First-principles data

Calculations on the (100) face of Au-Bi compound Au3Bi in Pmmn, No. 59 (11.6 Å thick film) with PET-MAD-S 1.6 (machine-learned potential) yield a surface energy of 0.85 J/m².
Calculations on a W dopant on a Ta site in ferroelectric lithium metatantalate (site fraction 1/8) with DFT (PBEsol) (remark: doubtful: it includes the strain energy of another functional's geometry) yield a substitution energy of 3.25 eV.
With DFT (PBEsol), we obtain for the (11-20) face of indium aluminum sulfide (InAlS3) in R3c, No. 161 (6.4 Å thick film) an ionization potential (IP) of 6.15 eV.
Calculations on the Heusler Co2MnSi(110) surface in Fm-3m, No. 225 (7.9 Å thick film) with DFT (PBE) (remark: doubtful: it includes the strain energy of another functional's geometry) yield a surface energy of 2.15 J/m².
Calculations on Al3GaSb3Bi in Pmm2, No. 25 with DFT (PBEsol) yield a volume of 29.8 Å³/atom.
With LDA (VWN), we obtain for a sheet of r-BN in R3m (3 layers) an effective mass of electrons of 0.49 m₀.
Calculations on an As dopant on a S site (4-fold site) in Ag5PS4Cl2 in Amm2, No. 38 (site fraction 1/12) with DFT (PBEsol) yield a calculated largest E_g near the Fermi energy of 0.800 eV and a calculated energy separation between the highest filled and lowest empty states of 0.000 eV. When undoped Ag5PS4Cl2 (Amm2) is measured, the optical gap is 2.71 eV (at room temperature, by diffuse reflectance).
Calculations on a (001) slab of nickel monoboride (approximately 9 Å thick, with C on the outermost B sites) with DFT (PBEsol) yield a work function φ of 5.33 eV.
Calculations on the Ta-W compound TaW in Cmmm, No. 65 with vdW-DF yield a DOS within ~0.2 eV of E_F of 0.735 states/eV per atom and an average electron speed at the Fermi level of 6.436 10⁵ m/s.
With DFT-LDA, we obtain for the Co-Al-Fe compound Co3AlFe2 in P-3m1, No. 164 a calculated energy gap of 0.00 eV.
With DFT (PBE), we obtain for rock-salt SrS in Fm-3m a volume of 27.8 Å³/atom. In the lab, it shows a volume of 27.14 Å³/atom (diffraction).
With DFT (PBE), we obtain for Sn7Ge3Si2 in P3m1, No. 156 (remark: doubtful) a G_VRH of 18.63 GPa, a Young's modulus E in the Hill approximation of 49.09 GPa, an elastic constant C11 of 68.31 GPa, an elastic constant C12 of 44.18 GPa, an elastic constant C13 of 21.11 GPa and an elastic constant C33 of 94.24 GPa.